Na2Li2B2O5 (Cmcm): calculated and measured properties

### Volume
| source | value | notes |
|---|---|---|
| DFT-r2SCAN | 9.93 Å³/atom | calculated |
| experiment | 10.07 Å³/atom | 296 K, diffraction |